According to mBEEF, rhombohedral In1 La1 Te2 (R3m) has a me* of 1.32 m_0.

At the r²SCAN level, cubic Si1 Zn2 (Fm3̄m) shows a mean density of states in a window of roughly ±0.2 eV centred on EF of 0.190 states/eV per atom and a Fermi velocity averaged over the Fermi surface of 10.22 10⁵ m/s.

At the GGA-PBEsol level, HgCd5S3Se3 (P3m1) shows a frequency of the lowest Γ-point optical mode (negative values denote imaginary frequencies) of 19.63 cm-1.

According to HSE, double perovskite MgLa₂GeO₆ (+2% uniaxial strain along [11-20]) has a calculated band-gap energy of 5.89 eV.

At the vdW-DF-C09 level, LaAuAs (P3m1) shows an atomic volume of 23.6 A^3/atom.

At the HSE level, orthorhombic C1 Ge3 Si3 Ta1 (Pmm2) (remark: without LO-TO splitting) shows a highest phonon wavenumber at q = 0 (without LO–TO splitting) of 626 cm-1.

According to HSE03, hexagonal Ga1 Ni1 W1 (P6̄2m) has a calculated band-gap energy of 0.00 eV.

According to r²SCAN, tetragonal B1 Ga1 P2 (P4̄m2) (-0.8% uniaxial strain along [100]) has an atomic volume of 15.6 A^3/atom.

At the SevenNet-0 (machine-learned potential) level, orthorhombic Cr1 Ti7 (Cmmm) shows an enthalpy of formation of -0.01 eV/atom.

According to SOGGA11, tetragonal Ag4 Sc1 Ti3 (I4mm) has an enthalpy of formation of -0.06 eV/atom.

At the LDA level, Mg3Au4Sn (Im-3m) shows a calculated band-gap energy of 0.00 eV.

According to PET-OMat-S (machine-learned potential), SrCoIn2 (Cmcm) has a modulus of rigidity (Hill average) of 23.34 GPa, an aggregate Young's modulus Y (VRH) of 60.08 GPa, a highest phonon frequency at q = 0 for the cell used in the calculation of 168.1 cm-1, a νH of 0.287, a vL (polycrystal) of 3.462 km s⁻¹ and a transverse elastic wave velocity in the polycrystal of 1.893 km s⁻¹.

At the OFR2 level, monoclinic Au1 Ga1 S1 Te1 (Cc) shows a me* of 0.30 m_0.

At the HSE level, hexagonal platinum disulfide (PtS₂) (P6₃mc) shows a calculated band-gap energy of 1.56 eV. Measurements on PtS2 (P-3m1) find a band gap of 0.7 eV (powder, quoted from Hulliger).

According to r²SCAN, monoclinic Hf1 O8 Sr1 V2 (C2/m) has a static dielectric constant of 13.9.

According to HISS+SOC, rhombohedral Br6 Li1 Na1 Sn2 (R3) has a frequency of the lowest Γ-point optical mode (negative values denote imaginary frequencies) of 34.73 cm-1.